First-principles data

ordered Sb₂Se₀.₇₅Te₀.₂₅ in P3m1, trigonal, (0001) biaxial strain, ε = -3.6% | DFT-PBEsol | calculated band-gap energy: 0.00 eV
LaYH₆O₆ in P-6, hexagonal, (0001) biaxial strain, ε = -1.2% | DFT-PBEsol | calculated band-gap energy: 3.72 eV
TeI₂ in P4₂/mnm, tetragonal, at 0.5 gigapascals | PBE+D3+SOC (remark: doubtful: the gap is so narrow that the bands may be crossed or inverted) | calculated band-gap energy: 0.05 eV
Ga2PAs in Pmn21, +2.4% uniaxial strain along [010], other dimensions held | DFT-PBE | calculated band-gap energy: 0.90 eV; vs experiment: unstrained Ga2PAs (alloy, F-43m): band gap 2.0 eV (300 K)
yttrium scandium indium nitride YSc₂In₂N₅ in R-3m, rhombohedral, (0001) biaxial strain, ε = +1.6% | DFT-PBEsol | calculated band-gap energy: 0.77 eV
ordered BaZr₀.₅Ti₀.₅Se₃ in Pmm2, orthorhombic | DFT-PBE | calculated band-gap energy: 0.00 eV
ordered Mo₀.₅W₀.₅S₂ in P-6m2, hexagonal | DFT (LDA) | calculated band-gap energy: 0.74 eV; vs experiment: Mo0.5W0.5S2 (alloy, P63/mmc): band gap 1.4 eV (photoluminescence at ambient conditions)
ordered Hf₀.₅Ti₀.₅S₂ in P-3m1, trigonal, +2.4% uniaxial deformation along [0001] | GW (G₀W₀@PBE) | calculated band-gap energy: 1.13 eV
SnPb₂Sb₂Te₆ in R3m, rhombohedral | DFT (LDA) | calculated band-gap energy: 0.00 eV
YLuAl2O6 in Pmma | HSE06@PBE | calculated band-gap energy: 6.35 eV
aluminum nitride AlN in P6₃/mmc, hexagonal, +0.75% uniaxial deformation along [11-20] | PBEsol+D3 | calculated band-gap energy: 4.69 eV; vs experiment: unstrained AlN (2H, P63mc): band gap 6.2 eV (direct)
barium tin lead oxide Ba₂SnPbO₆ in Fm-3m, cubic | DFT-HSE06 | calculated band-gap energy: 0.31 eV
iron manganese boride FeMnB₈ in P2/m, monoclinic | DFT (LDA) | calculated band-gap energy: 0.00 eV
ordered In₀.₅Al₀.₅P₀.₅As₀.₅ in Pmm2, orthorhombic, uniaxial ε_[100] = +2%, ε⊥ = 0 | DFT-PBEsol | calculated band-gap energy: 1.00 eV
β-GaN, at 4 gigapascals | HSE06@PBE | calculated band-gap energy: 2.93 eV; vs experiment: GaN (cubic, F-43m) at ambient pressure: band gap 3.3 eV
tungsten sulfide WS₂ in P6₃/mmc, hexagonal, (0001) biaxial strain, ε = +3.6% | DFT-HSE06 | calculated band-gap energy: 1.05 eV; vs experiment: unstrained WS2 (P63/mmc): band gap 1.35 eV (indirect, bulk)
intermetallic W₃Nb₂ in C2/m, monoclinic, with the lattice vectors of W₃Mo₂ | DFT-PBEsol | calculated band-gap energy: 0.00 eV
CdZn3S4 in Cm, at 12 GPa | HSE06@PBE | calculated band-gap energy: 3.24 eV; vs experiment: Cd0.25Zn0.75S (alloy, P63mc): band gap 3.2 eV (film, optical absorption)
intermetallic WMo₂ in P-3m1, trigonal, (0001) biaxial strain, ε = +0.5% | LDA+SOC | calculated band-gap energy: 0.00 eV
cubic Na3PSe4 in I-43m | GW (G₀W₀@PBE) | calculated band-gap energy: 2.36 eV
ordered Sn₀.₇₅Ge₀.₂₅O in Cm, monoclinic | DFT-r2SCAN | calculated band-gap energy: 1.67 eV
ordered Sn₀.₅Ge₁.₅Pb in I-4m2, tetragonal, (001) biaxial strain, ε = +0.75% | DFT-PBE | calculated band-gap energy: 0.00 eV
ordered SrPd₂AsSb₀.₅P₀.₅ in P4mm, tetragonal, (100) plane strained biaxially by +2.4%, remaining dimensions unchanged | DFT-PBE | calculated band-gap energy: 0.00 eV
LiMgAlF6 in P312 | HSE06@PBE | calculated band-gap energy: 10.11 eV
MoNbSe4 in P-6m2, at 8 GPa | PBE+D3(BJ) | calculated band-gap energy: 0.00 eV
TaSbO₅ in Pmc2₁, orthorhombic | HSE06@PBE | calculated band-gap energy: 3.30 eV
Ba3ZrTi2O9 in Pmm2 | B3LYP | calculated band-gap energy: 3.96 eV
GeSi2O6 in C222, +3.6% biaxial strain in the (100) plane | GLLB-SC | calculated band-gap energy: 7.34 eV
cobalt tungsten phosphide CoWP in Pnma, orthorhombic | WC | calculated band-gap energy: 0.00 eV
ordered InP₀.₂₅As₀.₅Sb₀.₂₅ in P3m1, trigonal | revPBE+SOC | calculated band-gap energy: 0.00 eV
hafnium tin sulfide HfSnS₄, 2D slab | HSEsol | calculated band-gap energy: 1.04 eV
ZnTiCO in R3m | DFT-r2SCAN (remark: doubtful: the gap is so narrow that the bands may be crossed or inverted) | calculated band-gap energy: 0.10 eV